When the neutral Sb vacancy (site 2 of 2) in InAl3As2Sb2 (R3m) (simulation box of 32 atoms) is calculated with TASK, the calculated widest gap near the Fermi level is 0.501 eV.
When Si-site Al (site 1 of 3) in ZrTi2Pt3Si3 (P3m1) (1 out of 12) is calculated with DFT-r2SCAN, the calculated widest gap near the Fermi level is 1.183 eV and the calculated gap between filled and empty levels is 0.000 eV.
We ran DFT-HSE06 on a neutral O interstitial defect in CdZn3S3Se (Cm) (simulation box of 32 atoms) and found that its calculated widest gap near the Fermi level is 2.683 eV and its calculated gap between filled and empty levels is 2.683 eV.
When neutral antisite Al on the B sublattice (site 4 of 4) in AlB4P3As2 (R3m) (simulation box of 70 atoms) is calculated with HSE12s, the calculated widest gap near the Fermi level is 0.983 eV and the calculated gap between filled and empty levels is 0.983 eV.
We ran HLE16 on ordered GaP0.25As0.75 (Cm) and found that its calculated widest gap near the Fermi level is 1.054 eV and its calculated gap between filled and empty levels is 1.054 eV. In experiments on GaP0.25As0.75 (alloy, F-43m), the band gap is 1.72 eV (film, photoluminescence).
When cubic aluminum nitride (F-43m) is calculated with DD-RSH-CAM, the calculated widest gap near the Fermi level is 5.601 eV and the calculated gap between filled and empty levels is 5.601 eV. Experiment gives it a band gap of 5.34 eV (zincblende).
When neutral antisite S on the Pt sublattice (site 2 of 2) in HfSn2Pt2S10 (P3m1) (simulation box of 45 atoms) is calculated with DFT-HSE06, the calculated widest gap near the Fermi level is 0.863 eV and the calculated gap between filled and empty levels is 0.863 eV.
When a neutral Li interstitial in Ga7AlP8 (Cm) (32-atom cell) is calculated with DFT-HSE06, the calculated widest gap near the Fermi level is 1.149 eV and the calculated gap between filled and empty levels is 0.000 eV.
We ran r²SCAN+rVV10 on Mg6PSe5 (Cm) (pair in the close arrangement) and found that its calculated widest gap near the Fermi level is 1.983 eV and its calculated gap between filled and empty levels is 1.983 eV.
When Cd3Zn3STe5 (P1) is calculated with AM05, the calculated widest gap near the Fermi level is 0.604 eV and the calculated gap between filled and empty levels is 0.604 eV.
When Ge-site Sn in cristobalite-type germanium dioxide (P4_12_12) (1 out of 8) is calculated with DFT-r2SCAN, the calculated widest gap near the Fermi level is 3.818 eV and the calculated gap between filled and empty levels is 3.818 eV. In the lab, undoped GeO2 (rutile, P42/mnm) shows a band gap of 4.68 eV (10 K, optical absorption).
When neutral antisite Rb on the Sr sublattice in Rb2SrCaAs2 (P-4m2) (simulation box of 24 atoms) is calculated with r²SCAN+rVV10, the calculated widest gap near the Fermi level is 1.304 eV and the calculated gap between filled and empty levels is 0.000 eV.
We ran DFT (LDA) on a neutral O vacancy in Sr2Zn2Sb2O (P63/mmc) (42-atom cell) and found that its calculated widest gap near the Fermi level is 0.721 eV and its calculated gap between filled and empty levels is 0.721 eV.
We ran DFT-HSE06 on PbCd5Se6 (R3) and found that its calculated widest gap near the Fermi level is 1.256 eV and its calculated gap between filled and empty levels is 1.256 eV.
When the neutral Mg vacancy in magnesium indium selenide (P-42m) (simulation box of 28 atoms) is calculated with DFT-HSE06, the calculated widest gap near the Fermi level is 1.379 eV, the calculated gap between filled and empty levels is 1.379 eV, the net spin moment of the cell is 2 μB and the largest spin moment on one atom is 0.359 μB.
When SrNi2V2O8 (R-3) is calculated with DFT-HSE06, the calculated widest gap near the Fermi level is 4.291 eV, the calculated gap between filled and empty levels is 4.291 eV and the largest spin moment on one atom is 1.730 μB.
We ran DFT-HSE06 on a neutral Si-on-Ge antisite (site 8 of 8) in SnGe8Si3 (Pm) (24-atom cell) and found that its calculated widest gap near the Fermi level is 0.673 eV and its calculated gap between filled and empty levels is 0.673 eV.
When YSc4AlN6 (P3m1) is calculated with DFT-HSE06, the calculated widest gap near the Fermi level is 1.026 eV and the calculated gap between filled and empty levels is 1.026 eV.
When the neutral Pt vacancy in Hf2PtS6 (P-3m1) (simulation box of 36 atoms) is calculated with r²SCAN+D3(BJ), the calculated widest gap near the Fermi level is 0.533 eV and the calculated gap between filled and empty levels is 0.533 eV.
When Ag-site Ir in chalcopyrite silver aluminum telluride (1 out of 10) is calculated with MVS, the calculated widest gap near the Fermi level is 0.897 eV and the calculated gap between filled and empty levels is 0.897 eV. Experimentally, undoped AgAlTe2 (chalcopyrite, I-42d) has a band gap of 2.27 eV (direct).
We ran DFT-HSE06 on a neutral Sb vacancy (site 2 of 4) in SnGeSb4Te8 (Pm) (28-atom cell) and found that its calculated widest gap near the Fermi level is 0.222 eV and its calculated gap between filled and empty levels is 0.000 eV.
When Sc substituting for Cd in stannite Cu2CdGeSe4 (I-42m) (1 in 5) is calculated with DFT-HSE06 (remark: doubtful: the moment doesn't fit the electron count, so bands are partly filled on this k-mesh), the calculated widest gap near the Fermi level is 0.710 eV, the calculated gap between filled and empty levels is 0.000 eV, the net spin moment of the cell is 0.750 μB and the largest spin moment on one atom is 0.295 μB. As measured, undoped Cu2CdGeSe4 (α, stannite type, I-42m) has a band gap of 1.2 eV.
When As-site P in Fr2NaAsBr6 (Fm-3m) (1 out of 4) is calculated with r²SCAN+rVV10, the calculated widest gap near the Fermi level is 2.464 eV and the calculated gap between filled and empty levels is 2.464 eV.
We ran DFT-HSE06 on Sb-site Ge (site 5 of 7) in In4Al3Sb7 (Cm) (1 out of 21) (remark: doubtful: the k-mesh, or the interpolation on it, may be too coarse) and found that its calculated widest gap near the Fermi level is 0.956 eV.